| Crystal | Symmetry | Case | measured | Functional | Remark | Cell volume per atom [Å3/atom] |
|---|---|---|---|---|---|---|
| Ti₄N₂AsSb | P6̄m2 | - | - | SevenNet-l3i5 (machine-learned potential) | doubtful: it relaxed to a cell whose proportions differ from the given one's by over 8% | 13.9 |
| AlInCu₂O₄ | C2/m | - | - | r2SCAN meta-GGA | - | 11.8 |
| Be₂MgS₃ | Cc | - | - | PET-OMat-S (machine-learned potential) | - | 17.0 |
| Sb₂SSe₂ | C2/m | - | - | r2SCAN+rVV10+SOC | - | 26.1 |
| Sc3As2 | R-3m | - | Sc3As2 (Pnma): volume = 20.49 Å³/atom (diffraction) | DFT-LDA | - | 21.3 |
| Li₂CsSb | Fm3̄m | - | - | r2SCAN meta-GGA | - | 28.4 |
| AuBaAs | P6₃/mmc | - | - | r2SCAN-L | - | 27.8 |
| ZnMgS₂ | R3m | - | - | N12 | - | 20.5 |
| Zn₂STe | P4̄m2 | - | - | SCAN | - | 23.5 |
| n = 2 Ruddlesden–Popper Ti₂Sr₃O₇ | - | -0.8% biaxial strain parallel to (001) | unstrained Ti2Sr3O7 (I4/mmm): volume = 12.92 Å³/atom (diffraction) | r2SCAN+D3(BJ)-ATM | - | 12.7 |
| orthorhombic OsB₂ | - | external pressure of 6 GPa | OsB2 (Pmmn) at ambient pressure: volume = 9.14 Å³/atom (diffraction) | DFT-LDA | - | 8.8 |
| MgSc3C | Pm-3m | - | - | LAK | - | 20.0 |
| B7N4P3 | I-4m2 | at 1.5 GPa | - | PET-OMAD-S (machine-learned potential) | - | 8.0 |
| ZnSrSb | P6₃/mmc | - | - | r2SCAN+rVV10 | - | 27.3 |
| wolframite-type MgWO4 | P2/c | +1% biaxial strain in the (001) plane | unstrained MgWO4 (P2/c): volume = 11.00 Å³/atom (diffraction) | DFT (PBEsol) | - | 11.1 |
| InMgAgS₃ | Cm | - | - | HISS+SOC | - | 23.8 |
| NiCo2Al3 | P4/mmm | - | - | HSE06 hybrid DFT | - | 11.3 |
| Ag₂Ca | Imma | +3% biaxial strain parallel to (010) | unstrained Ag2Ca (Imma): volume = 23.05 Å³/atom (diffraction) | HISS | - | 25.0 |
| half-Heusler CoTiAs | - | external pressure of 16 GPa | - | DFT-LDA | - | 12.9 |
| Cu₂Rh₄Zr₅Hf | I4mm | +1.5% biaxial strain parallel to (110) | - | DFT (PBEsol) | - | 17.1 |
| Al₈Zr₃Lu | P3m1 | - | - | r2SCAN meta-GGA | - | 17.9 |
| InCuSc | P6₃/mmc | - | - | vdW-DF-C09 | - | 18.1 |
| cubic HfSrO₃ | Pm3̄m | external pressure of 10 GPa | - | vdW-DF-cx | - | 13.2 |
| Rb3InH6 | Fm-3m | - | - | WC | - | 18.8 |
| ZnZr2Sn | I4/mmm | - | - | DFT (PBEsol) | - | 19.6 |
| AlPO₄ | P2₁ | +1.2% biaxial strain parallel to (001) | unstrained AlPO4 (P3121): volume = 12.89 Å³/atom (diffraction) | r2SCAN+D3(BJ)-ATM | - | 15.1 |
| NbSiC₂ | R3m | - | - | r2SCAN meta-GGA | - | 12.3 |
| chalcopyrite CdGeP₂ | - | - | volume = 22.15 Å³/atom (diffraction) | r2SCAN+SOC | - | 22.4 |
| SiO2 | Pna21 | - | SiO2 (P3121): volume = 12.56 Å³/atom (diffraction) | rigid-ion Morse (force field) | doubtful | 15.1 |
| LuBa₂PO₆ | Fm3̄m | - | - | BEEF-vdW | - | 13.0 |
| 2H-Ag | - | - | volume = 17.81 Å³/atom (diffraction) | HSEsol | - | 16.9 |
| Bi₂Mg₂Sr | P3̄m1 | - | - | DFT-LDA | - | 30.6 |